First-principles data

## HfTi2PdNi3P4 in Pm, at 2 GPa
DFT-PBEsol results
mean atomic volume: 14 Å3/atom

## CeCo3B2 in P6/mmm
DFT-r2SCAN results
mean atomic volume: 11 Å3/atom
experiment: volume 11.23 Å³/atom (diffraction)

## WN in P63/mmc
MACE-MPA-0 (machine-learned potential) results
mean atomic volume: 10 Å3/atom
experiment: WN (P-6m2): volume 10.23 Å³/atom (diffraction)

## C4H20B4Cl2N2O6 in P-1, +1.6% uniaxial strain along [010]
r2SCAN+D3(BJ) results
mean atomic volume: 9 Å3/atom

## BaLaTi2N5 in P4/mmm
DFT-r2SCAN results
mean atomic volume: 14 Å3/atom

## ZrTe5 in Cmcm
r2SCAN+D3(BJ) results
mean atomic volume: 34 Å3/atom

## GaB2As3 in P6_3mc, -0.5% biaxial strain in the (0001) plane
DFT-PBEsol results
mean atomic volume: 16 Å3/atom

## W2Co in Cmcm
DFT-r2SCAN results
mean atomic volume: 14 Å3/atom

## InAt in Fm-3m
DFT-HSE06 results
mean atomic volume: 45 Å3/atom

## TiWCo6 in Fm-3m
PET-OMat-S (machine-learned potential) results
mean atomic volume: 11 Å3/atom

## ordered CGe0.5Si0.5 in R3m
PET-MAD-S 1.6 (machine-learned potential) results
mean atomic volume: 12 Å3/atom

## TaPb2 in Fddd, +1% uniaxial strain along [010]
PET-OMat-S (machine-learned potential) results
mean atomic volume: 25 Å3/atom

## BaMgAg2Al in F222, I-4m2 order
DFT-r2SCAN results
mean atomic volume: 25 Å3/atom

## TaCo in Pm-3m, -2% biaxial strain in the (001) plane
DFT-HSE06 results
remark: not the ground state; doubtful
mean atomic volume: 14 Å3/atom

## Rh3IrAl4 in P4/mmm
DFT-r2SCAN results
mean atomic volume: 13 Å3/atom

## RaFe2Bi2 in I4/mmm
DFT-PBEsol results
mean atomic volume: 25 Å3/atom

## WTi2S2Se4 in P3m1, -2% biaxial strain in the (0001) plane
r2SCAN+D3(BJ) results
mean atomic volume: 20 Å3/atom

## L12 TiCo3, +1.5% uniaxial strain along [111]
EAM (force field) results
mean atomic volume: 13 Å3/atom
experiment: unstrained TiCo3 (Pm-3m): volume 11.80 Å³/atom (diffraction)

## LiAuH2S2 in Pm, at 6 GPa
MACE-MPA-0+D3(BJ) (machine-learned potential) results
mean atomic volume: 13 Å3/atom

## Pt10AlGaAs2 in I4/mmm
DFT-HSE06 results
mean atomic volume: 16 Å3/atom

## SnGe4SiN8 in I-4
DFT-r2SCAN results
mean atomic volume: 12 Å3/atom

## Ca2Au2Ga3Al in Cm
DFT-r2SCAN results
mean atomic volume: 20 Å3/atom

## Hf3Zr3N2 in R32, at 3 GPa
DFT-PBEsol results
mean atomic volume: 17 Å3/atom

## Ag3SO3F3 in R3
DFT-r2SCAN results
mean atomic volume: 16 Å3/atom

## LaMn2Si2C in P4/mmm, spins alternating (001) planes
DFT-PBEsol results
mean atomic volume: 14 Å3/atom

## Pb4SSeTe2 in I4/mmm
DFT-HSE06 results
mean atomic volume: 31 Å3/atom

## U4Ir4TlIn in P4/m, +1.5% biaxial strain in the (001) plane
CHGNet 0.3.0 (machine-learned potential) results
mean atomic volume: 21 Å3/atom

## Cs2RbAsF6 in Fm-3m, +2.4% biaxial strain in the (110) plane
DFT-r2SCAN results
mean atomic volume: 21 Å3/atom

## IrAlCoCu in P3m1
SevenNet-l3i5 (machine-learned potential) results
mean atomic volume: 13 Å3/atom

## Zr3NbTi2Ge4 in Amm2, -1.6% biaxial strain in the (100) plane
PET-MAD-S 1.6 (machine-learned potential) results
mean atomic volume: 18 Å3/atom

## Nb5MoRu4 in P4/mmm
SevenNet-l3i5 (machine-learned potential) results
mean atomic volume: 16 Å3/atom

## TlScO2 in Ima2
DFT-HSE06 results
mean atomic volume: 18 Å3/atom